DFT-r2SCAN gives rhombohedral Sn2SrAs2 (space group R-3m) an enthalpy of formation of -0.64 eV/atom.

MACE-MPA-0 (machine-learned potential) predicts that monoclinic WGeSi (space group Cm) (+3% strain applied along the [010] axis) has a strain energy per atom of 17.70 meV per atom and a uniaxial stress (tension positive) of 12.75 GPa.

DFT-HSE06 gives rhombohedral AlCuC2O6 (space group R-3) a calculated E_gap of 3.42 eV.

DFT (LDA) predicts that orthorhombic GeZnO2 (space group Pmma) (remark: doubtful: it includes the strain energy of another functional's geometry) has an enthalpy of formation of -1.14 eV/atom.

SevenNet-0 (machine-learned potential) gives tetragonal MnHgSTe (space group P4/mmm) (at 1.5 gigapascals) a V/N of 23.3 Å³ per atom.

DFT-PBE predicts that hexagonal lithium iodide (ε_biax = +2.4% in the (0001) plane) has a V/N of 34.3 Å³ per atom. As measured, unstrained LiI (Fm-3m) has a volume of 27.00 Å³/atom (diffraction).

DFT-PBEsol gives HfZrSe4 (space group Pmmn) (remark: doubtful: it includes the strain energy of another functional's geometry) an enthalpy of formation of -1.06 eV/atom.

DFT-r2SCAN predicts that Y2CH2 (space group I-4m2) has a hole effective mass (harmonic mean over directions) of 0.472 m_e.